First-principles data

* PaBO4 (space group I4_1/a): DFT-HSE06 calculated minimum direct energy gap 3.95 eV, calculated Eg^SOC 3.71 eV
* Rb2CuVSe4 (space group Fddd): DFT-HSE06 calculated minimum direct energy gap 2.20 eV
* Zn2Si3O8 (space group P4332): DFT-HSE06 calculated minimum direct energy gap 6.21 eV
* orthorhombic Sm2TiO5: DFT-HSE06 (remark: 4f levels left out) calculated minimum direct energy gap 5.27 eV [experimental value: Sm2TiO5 (Pnma): optical gap 4.7 eV (film, 298 K, oxidised Sm/TiO2 bilayer on quartz, Tauc plot)]
* LiSi2N3 (space group Cmc2_1): DFT-r2SCAN calculated minimum direct energy gap 6.19 eV
* silver metagermanate (Ag2GeO3) (space group P2_12_12_1): DFT-HSE06 calculated minimum direct energy gap 1.33 eV
* K3WAsSe3 (space group Pnma): r²SCANh calculated minimum direct energy gap 2.01 eV, calculated Eg^SOC 1.99 eV, ρ_calc 3.95 g cm⁻³, decomposition energy (negative if stable) 31 meV per atom
* AgIn5Te4Se4 (space group P-42m): DFT-HSE06 calculated minimum direct energy gap 0.87 eV, calculated Eg^SOC 0.71 eV
* HgScIO6 (space group P-31c): DFT-HSE06 calculated minimum direct energy gap 2.82 eV, calculated Eg^SOC 2.57 eV
* Li2In2GeSe6 (space group Cc): DFT-HSE06 calculated minimum direct energy gap 2.14 eV, calculated Eg^SOC 2.06 eV [experimental value: band gap 2.3 eV (powder)]
* Zn3AsTe2 (space group P1): r²SCAN+rVV10 calculated minimum direct energy gap 1.25 eV, calculated Eg^SOC 0.91 eV
* Sc3BO6 (space group Pnma): DFT-HSE06 calculated minimum direct energy gap 6.31 eV
* HgOS (space group Ama2): DFT-HSE06 calculated minimum direct energy gap 3.00 eV
* LuTeBr (space group Pmmn): DFT-HSE06 calculated minimum direct energy gap 2.19 eV, ρ_calc 5.72 g cm⁻³, decomposition energy (negative if stable) 16 meV per atom
* YCuF4 (space group I4_1/a): DFT-HSE06 calculated minimum direct energy gap 3.26 eV, calculated Eg^SOC 3.23 eV
* MgCuP (space group Pnma): DFT-HSE06 calculated minimum direct energy gap 1.45 eV
* vanadium pentafluoride (VF5) (space group P1): DFT-HSE06 calculated minimum direct energy gap 4.91 eV
* CsSnGeSiP3 (space group C2/m): DFT-HSE06 calculated minimum direct energy gap 1.99 eV
* Li3Sb(OH)6Cl2 (space group P321): DFT-HSE06 calculated minimum direct energy gap 5.91 eV
* Hf5O9S (space group P2_1/c): DFT-HSE06 calculated minimum direct energy gap 3.28 eV
* GaAlTe2 (space group P-6m2): DFT-HSE06 calculated minimum direct energy gap 1.58 eV, calculated Eg^SOC 0.90 eV
* Ba2CrS4 (space group P2_1/m): DFT-HSE06 calculated minimum direct energy gap 1.97 eV, calculated Eg^SOC 1.85 eV
* Zn2SiO4 (space group R-3): DFT-HSE06 calculated minimum direct energy gap 4.82 eV [experimental value: band gap 5.4 eV (willemite)]
* Rb2GdScO4 (space group Pbcn): DFT-HSE06 calculated minimum direct energy gap 5.12 eV, calculated Eg^SOC 5.09 eV